Computed values

[r2SCAN+rVV10] Au4PCl in P3: formation energy per atom = -0.1 eV/atom
[DFT-r2SCAN] ZrNbMoN5 in P21/c: density = 5.45 g cm⁻³
[DFT-r2SCAN] CoCu7 in Fm-3m: magnetic moment = 0.0 μB per atom
[DFT-r2SCAN] Mn2Co4SiAs in P4/mmm: cell volume per atom = 11 Å^3/atom
[DFT-r2SCAN] Os2TaAl in Fm-3m, (331) surface: surface energy = 3.5 J/m2
[r2SCAN+rVV10] Y2TaTe5 in P-1: cell volume per atom = 33 Å^3/atom
[DFT-PBEsol] BaTi2Bi2 in I4/mmm: density = 7.83 g cm⁻³, E_hull (compound itself excluded from the hull) = 123 meV/atom, density of states at the Fermi energy = 1.21 per eV per atom
[DFT-r2SCAN] Mg3MoN4 in P1, (-112) surface (remark: may be polar): surface energy = 1.2 J/m2
[DFT-r2SCAN] Ba2HfNbTe6 in P4/mmm: formation energy per atom = -1.1 eV/atom
[DFT-r2SCAN] Ti3RuGa2Ge3 in Amm2: highest magnetic moment on any atom = 0.49 μB, spontaneous magnetization = 0.09 T, magnitude of the spin polarization at the Fermi level = 36 %, energy of the lowest non-ferromagnetic order relative to the ferromagnetic state = 5 meV per magnetic atom
[DFT-r2SCAN] α-beryllium nitride: cell volume per atom = 7 Å^3/atom [expt.: volume 6.75 Å³/atom (diffraction)]
[DFT-r2SCAN] silver metasilicate in P212121: calculated Eg = 1.0 eV
[r2SCAN+rVV10] MgNi2Bi in Cmcm: formation energy per atom = -0.1 eV/atom
[DFT-r2SCAN] Au2Ga in Pnma: formation energy per atom = -0.2 eV/atom
[DFT-r2SCAN] V3Mn2Fe in Cmmm: density = 6.63 g cm⁻³, E_hull (compound itself excluded from the hull) = 7 meV/atom, crystal binding energy relative to isolated atoms = 4.37 eV/atom, density of states at the Fermi energy = 0.49 per eV per atom
[r2SCAN+rVV10] YScHfSe5 in C2/m: formation energy per atom = -1.9 eV/atom